{"formula": "w-BN", "sg": "P63mc", "xc": "r²SCAN", "a-axis length [angstrom]": 2.547, "c-axis lattice parameter [angstrom]": 4.212, "ρ [g/cm^3]": 3.485, "nearest-neighbor distance averaged over all atoms [angstrom]": 1.562, "shortest B–X distance (X in the first shell) [angstrom]": 1.562, "distance from B to its farthest first-shell neighbor [angstrom]": 1.578, "experiment": "a = 2.55 Å (wurtzite, 300 K), density = 3.48 g/cm³ (wurtzite, 300 K)"}
{"formula": "GaAl2N3", "sg": "P-3m1", "case": "-1% uniaxial strain along [11-20]", "xc": "HSE06", "calculated band-gap energy [eV]": 4.29, "experiment": "GaAl2N3 (alloy, P63mc): band gap = 4.87 eV (film, optical transmittance and reflectance)"}
{"formula": "LuInN₂", "sg": "I4₁/amd", "xc": "PBEsol", "G_VRH [GPa]": 108.9, "polycrystalline Young's modulus (Hill) [GPa]": 271.6, "c11 [GPa]": 301.7, "c12 [GPa]": 95.66, "c13 [GPa]": 126.1}
{"formula": "CaSr3S4", "sg": "P4/mmm", "xc": "PET-OMat-S (machine-learned potential)", "c44 [GPa]": 27.43, "ν_H": 0.227, "polycrystalline P-wave velocity [km s⁻¹]": 5.323, "isotropic aggregate V_S [km s⁻¹]": 3.163, "Θ_D (elastic) [K]": 348.4}
{"formula": "KAl₂NbO₆", "sg": "C2/m", "xc": "PBEsol", "lowest Γ-point phonon frequency excluding acoustic modes (imaginary reported as negative) [cm^-1]": -91.48, "relative permittivity ε_r (electronic contribution, averaged over directions)": 3.796, "long-wavelength refractive index n_∞ averaged over polarisation directions": 1.948}
{"formula": "ordered Ge₀.₂₅Si₀.₇₅", "sg": "R-3", "case": "under biaxial strain of +0.5% in the (0001) plane", "xc": "LDA", "electronic DOS in a window of about ±0.2 eV centered on the Fermi energy [states/eV per atom]": 0.121}
{"formula": "LuScO₃", "sg": "P2₁/m", "xc": "r²SCAN", "hole effective mass (harmonic mean over directions) [m_e]": 1.111}
{"formula": "Hf₄O", "sg": "Pm-3m", "xc": "HSE06", "remark": "without LO-TO splitting", "highest phonon wavenumber at q = 0 (without LO–TO splitting) [cm^-1]": 433}